First-principles data

orthorhombic SrIrO3, (120) face / r²SCAN / work function: 4.63 eV [experimental value: SrIrO3 (orthorhombic perovskite, Pnma): work function 5.3 eV (film, XPS secondary electron cut-off)]
TaFeIr2Al2 (space group P-3m1), (11-20) face / r²SCAN / work function: 4.72 eV
Zr2WRe3 (space group R-3m), (0001) face / r²SCAN / work function: 3.03 eV
OsBe5 (space group F-43m), (110) face / r²SCAN / work function: 4.90 eV
Ba3Pd2 (space group Pnnm), (110) face / r²SCAN / work function: 2.31 eV
Na3Ta8N12 (space group C2/m), (101) face / r²SCAN / work function: 2.85 eV
D022 TaPt3 (space group I4/mmm), (001) face / r²SCAN / work function: 4.63 eV
BaLa2O2N (space group P-3m1), (01-12) face / r2SCAN+rVV10 / work function: 2.40 eV